In₂AlP₂Sb (space group I4̄m2, No. 119), same cell size and shape as In₂AlAs₂Sb by PBEsol (remark: doubtful: the gap is so narrow that the bands may be crossed or inverted) -> calculated bandgap energy 0.0 eV
NaPF6 (space group Fm-3m), +1.5% biaxial strain in the (001) plane by LDA -> calculated bandgap energy 7.1 eV
BN (space group F-43m) by HSE06@PBE -> calculated bandgap energy 5.9 eV [experimental value: band gap = 6.0 eV (cubic, uncertainty 0.5 eV, X-ray emission spectra)]
rock-salt BaS, +0.5% equibiaxial strain in (001) by GW (G₀W₀@PBE) -> calculated bandgap energy 3.6 eV [experimental value: unstrained BaS (Fm-3m): band gap = 3.88 eV]
C (space group Fd3̄m, No. 227), +2% equibiaxial strain in (001) by GLLB-SC -> calculated bandgap energy 4.5 eV [experimental value: C (diamond, Fd-3m): band gap = 5.47 eV (undoped)]
antifluorite Li₂Se (space group Fm3̄m, No. 225), -1.6% [001] uniaxial strain by HSE06@PBE -> calculated bandgap energy 3.7 eV
SrMgSi (space group P-6m2) by PBE+D3(BJ) -> calculated bandgap energy 0.0 eV
wurtzite ZnS (space group P6₃mc, No. 186) by HSE06@PBE -> calculated bandgap energy 3.5 eV [experimental value: band gap = 3.91 eV (2H, 2 K, gap at Gamma)]
ordered Mg₀.₅Zn₀.₅O (space group P6̄m2, No. 187), +2% [11̄00] uniaxial strain, lateral dimensions fixed by HSE06@PBE -> calculated bandgap energy 2.9 eV [experimental value: Mg0.5Zn0.5O (alloy): band gap = 4.5 eV (film)]
Ti-Cu-Al compound TiCuAl (space group I4mm, No. 107) by r²SCAN -> calculated bandgap energy 0.0 eV
cesium sodium sulfide (CsNaS) (space group P4/nmm, No. 129) by r²SCAN -> calculated bandgap energy 3.1 eV
O3-NaRhO₂, +3% equibiaxial strain in (112̄0) by HSE06@PBE -> calculated bandgap energy 2.8 eV [experimental value: unstrained NaRhO2 (R-3m): band gap = 1.8 eV (298 K, UV-vis diffuse reflectance)]
NaNCO (space group R3m, No. 160), +1% equibiaxial strain in (0001) by r²SCAN -> calculated bandgap energy 5.0 eV
D022 TaAl₃ by PBEsol -> calculated bandgap energy 0.0 eV [experimental value: band gap = 0 eV (metallic, no gap)]
ordered Cd₀.₅Zn₀.₅S (space group P3m1, No. 156) by WC -> calculated bandgap energy 1.3 eV
TiSiC₂ (space group P4̄m2, No. 115), -3% equibiaxial strain in (110) by GW (G₀W₀@PBE) -> calculated bandgap energy 0.7 eV
C15 ZrW₂, +1% equibiaxial strain in (110) by PBE -> calculated bandgap energy 0.0 eV [experimental value: unstrained ZrW2 (Fd-3m): band gap = 0 eV (a metal, no gap)]
sodium scandium sulfide (NaScS₂) (space group R3̄m, No. 166) by HSE06 -> calculated bandgap energy 2.7 eV
half-Heusler LiInSi by r²SCAN -> calculated bandgap energy 0.4 eV
indium phosphide (InP) by PBE0@PBE -> calculated bandgap energy 2.0 eV [experimental value: band gap = 1.35 eV (sphalerite, at Γ)]
rock-salt PbSe (space group Fm-3m), +1.5% uniaxial strain along [001] by GW (G₀W₀@PBEsol) -> calculated bandgap energy 0.6 eV [experimental value: unstrained PbSe (cubic, Fm-3m): band gap = 0.28 eV (298 K)]
zinc-blende CdSe (space group F-43m) by GW (G₀W₀@PBE) -> calculated bandgap energy 1.3 eV [experimental value: band gap = 1.7 eV (zincblende, 300 K)]
matlockite-type SrFCl by HSEsol -> calculated bandgap energy 7.2 eV
gallium aluminum nitride (Ga₂AlN₃) (space group P3m1, No. 156) by PBE -> calculated bandgap energy 2.1 eV [experimental value: Ga2AlN3 (alloy, P63mc): band gap = 4.09 eV (film, photoluminescence peak)]
Pd, shear strain of +2.25% between the [110] and [001] directions by LDA -> calculated bandgap energy 0.0 eV [experimental value: unstrained Pd (Fm-3m): band gap = 0 eV (a metal, no gap)]
antifluorite Li₂S (space group Fm3̄m, No. 225) by GW (G₀W₀@PBE) -> calculated bandgap energy 5.1 eV
magnesium zinc oxide (Mg₂ZnO₃) (space group I4/mmm, No. 139) by GW (G₀W₀@PBE) -> calculated bandgap energy 4.3 eV
calcium magnesium arsenide (CaMg₂As₂) (space group P3̄m1, No. 164), under 1 GPa pressure by HSE06@PBE -> calculated bandgap energy 1.9 eV
Ir-Rh-Cu compound IrRhCu₂ (space group P3m1, No. 156) by PBEsol -> calculated bandgap energy 0.0 eV
HfZrV2N4 (space group P4/mmm) by HSEsol -> calculated bandgap energy 0.0 eV
YNiSb (space group F-43m), at 1.5 GPa by B3LYP -> calculated bandgap energy 1.0 eV
K₄HBr₃ (space group Pm3̄m, No. 221) by rSCAN -> calculated bandgap energy 3.9 eV